Calculated properties

r²SCAN+U run on NiIrSbO₆ (space group P4₂nm) finished: theoretical band gap Eg = 0.64 eV
r2SCAN run on Ca2Pd3PtGa4 (space group P-4m2) finished: theoretical band gap Eg = 0.00 eV
GW (G0W0 from r²SCAN) run on strontium bismuth tantalum oxide (SrBi₂Ta₂O₉) (space group I4/mmm) finished: theoretical band gap Eg = 3.72 eV; vs measured: SrBi2Ta2O9 (Cmc21): band gap = 3.94 eV (photoconductivity)
HSE06 run on Rb₃NaAg₂Bi₂ intermetallic (space group Pm) finished: theoretical band gap Eg = 1.13 eV
HSE06 run on KSO₂Br (space group Pmmn) finished: theoretical band gap Eg = 2.68 eV
HSE06 run on barium tantalum fluoride (BaTa₂F₁₁) (space group Ibam) finished: theoretical band gap Eg = 0.00 eV
HSE06 run on thallium silver calcium chloride (Tl₂AgCaCl₅) (space group Cmc2₁) finished: theoretical band gap Eg = 3.99 eV
r2SCAN run on Y₂RhZn intermetallic (space group Amm2) finished: theoretical band gap Eg = 0.00 eV
HSE06 run on Ba₂H₂O (space group Ibam) finished: theoretical band gap Eg = 3.50 eV
r2SCAN run on Pd₂SnBi intermetallic (space group Pmmn) finished: theoretical band gap Eg = 0.00 eV
r2SCAN run on LaY₂Pd₂Al₇ intermetallic (space group R3̄m) finished: theoretical band gap Eg = 0.00 eV
HSE06 run on Na3TmCl6 (space group R-3) (remark: 4f levels left out) finished: theoretical band gap Eg = 7.00 eV
HSE06 run on strontium nickel fluoride (Sr₂NiF₆) (space group P4₂/mnm) finished: theoretical band gap Eg = 6.42 eV
HSE06 run on IrIn intermetallic (space group C2/m) finished: theoretical band gap Eg = 0.00 eV
r²SCAN+rVV10 run on Rb5CuSb2 (space group R-3m) finished: theoretical band gap Eg = 1.18 eV
HSE06 run on Rb3Pb2PaO6 (space group P-3m1) finished: theoretical band gap Eg = 3.75 eV
HSE06 run on Nd2Mn3Sb4S12 (space group P-1) (remark: 4f levels left out) finished: theoretical band gap Eg = 1.74 eV
HSE06 run on lithium plutonium zirconium sulfide (Li₄Pu₃ZrS₈) (space group R3̄m) finished: theoretical band gap Eg = 0.00 eV
HSE06 run on C12H16Cl3N8Ru (space group C2/c) finished: theoretical band gap Eg = 2.06 eV
HSE06 run on MgVBO₄ (space group Cmcm) finished: theoretical band gap Eg = 3.33 eV
r2SCAN run on yttrium zinc selenide (Y₆ZnSe₅) (space group C2/m) finished: theoretical band gap Eg = 0.00 eV
HSE06 run on RbSr(CO3)F (space group P-6m2) finished: theoretical band gap Eg = 5.96 eV
HSE06 run on rubidium titanium bromide (RbTi₂Br₆) (space group C2/m) finished: theoretical band gap Eg = 0.82 eV
HSE06 run on CaZnOS (space group Cmc21) finished: theoretical band gap Eg = 3.94 eV; vs measured: CaZnOS (hexagonal, P63mc): band gap = 3.7 eV
r2SCAN run on HfTi₂Zn₃ intermetallic (space group P4/mmm) finished: theoretical band gap Eg = 0.00 eV
r²SCAN+rVV10 run on vacancy-ordered double perovskite Rb₂PdCl₆ (space group Fm3̄m) finished: theoretical band gap Eg = 1.32 eV
HSE06 run on Ba4CaTe5 (space group R-3m) finished: theoretical band gap Eg = 2.20 eV
r²SCAN+U run on K2AcPuO6 (space group P21/c) finished: theoretical band gap Eg = 2.18 eV
r²SCAN+rVV10 run on RbCdGeP2 (space group P-1) finished: theoretical band gap Eg = 1.28 eV
HSE06 run on barium selenide (BaSe₃) (space group P4̄2₁m) finished: theoretical band gap Eg = 1.91 eV; vs measured: band gap = 1.6 eV (powder, optical absorption edge)
HSE06 run on CaLa2BiO6 (space group R3) finished: theoretical band gap Eg = 1.20 eV
HSE06 run on Fr₃NbTeS₃ (space group R3m) finished: theoretical band gap Eg = 2.95 eV